1. CrB-type YGe, biaxially strained by +0.8% in the (001) plane: HSEsol (remark: without LO-TO splitting) highest zone-center phonon frequency 213 cm⁻¹
2. W3S8O [Cmmm, No. 65], at a pressure of 6 GPa: HSE06 (remark: without LO-TO splitting) highest zone-center phonon frequency 574 cm⁻¹
3. Hf3GaN2 [Immm, No. 71]: PET-OMAD-S (machine-learned potential) (remark: without LO-TO splitting) highest zone-center phonon frequency 521 cm⁻¹
4. Cu2HgSnS4 [I-42m], +1.5% biaxial strain in the (001) plane, other dimensions held: MACE-MPA-0 (machine-learned potential) (remark: without LO-TO splitting) highest zone-center phonon frequency 303 cm⁻¹
5. MnPd2Pb [Fm-3m]: PET-OMat-S (machine-learned potential) (remark: without LO-TO splitting) highest zone-center phonon frequency 147 cm⁻¹
6. TaRhRuCu [F-43m]: PET-OMat-S (machine-learned potential) (remark: without LO-TO splitting) highest zone-center phonon frequency 192 cm⁻¹
7. bismuth selenide chloride [P6_3mc, No. 186], same cell size and shape as BiSeBr: HSE06+D3 (remark: without LO-TO splitting) highest zone-center phonon frequency 209 cm⁻¹
8. KAgO2 [C2/c, No. 15], biaxially strained by +0.5% in the (001) plane: PBEsol (remark: without LO-TO splitting) highest zone-center phonon frequency 590 cm⁻¹
9. ZnAlB4 [Immm, No. 71]: SevenNet-l3i5 (machine-learned potential) (remark: without LO-TO splitting) highest zone-center phonon frequency 881 cm⁻¹
10. Al4P2AsSb [Pmm2], at 1 GPa: r2SCAN (remark: without LO-TO splitting) highest zone-center phonon frequency 411 cm⁻¹
11. MgZn5Te6 [P3m1, No. 156]: r2SCAN (remark: without LO-TO splitting) highest zone-center phonon frequency 289 cm⁻¹
12. Cs2RbKF4 [P2/m, No. 10]: r2SCAN (remark: without LO-TO splitting) highest zone-center phonon frequency 248 cm⁻¹
13. Ca4YScSe6 [C2/m]: MACE-MPA-0 (machine-learned potential) (remark: without LO-TO splitting) highest zone-center phonon frequency 201 cm⁻¹
14. BVO4 [I4_1/amd, No. 141]: LDA (remark: without LO-TO splitting) highest zone-center phonon frequency 1047 cm⁻¹
15. magnesium aluminium oxide spinel: PBEsol (remark: without LO-TO splitting) highest zone-center phonon frequency 746 cm⁻¹ [experiment: highest zone-centre phonon 782 cm⁻¹ (cubic spinel, single crystal, Raman spectroscopy)]
16. HfTiMo2 [Fm-3m, No. 225]: PBEsol (remark: without LO-TO splitting) highest zone-center phonon frequency 238 cm⁻¹
17. Hf4PtPd [P4/mmm, No. 123], under uniaxial strain of +1.2% in the [001] direction: PET-OMAD-S (machine-learned potential) (remark: without LO-TO splitting) highest zone-center phonon frequency 168 cm⁻¹
18. CdZn4O5 [I4/mmm, No. 139]: PBEsol (remark: without LO-TO splitting) highest zone-center phonon frequency 515 cm⁻¹
19. Nb2W2CN [I-4m2, No. 119]: PBEsol (remark: without LO-TO splitting) highest zone-center phonon frequency 703 cm⁻¹
20. Zn3Al [I4/mmm, No. 139]: r2SCAN (remark: without LO-TO splitting) highest zone-center phonon frequency 243 cm⁻¹
21. Nb2TiMo [C2/m, No. 12]: PBEsol (remark: without LO-TO splitting) highest zone-center phonon frequency 232 cm⁻¹
22. KScO2 [P6_3/mmc, No. 194]: r2SCAN+D3(BJ)-ATM (remark: without LO-TO splitting) highest zone-center phonon frequency 619 cm⁻¹
23. TiCoSi [P4/nmm, No. 129], at a pressure of 5 GPa: BEEF-vdW (remark: without LO-TO splitting) highest zone-center phonon frequency 433 cm⁻¹
24. CdZrZnSn [Pmmm]: PBEsol (remark: without LO-TO splitting) highest zone-center phonon frequency 212 cm⁻¹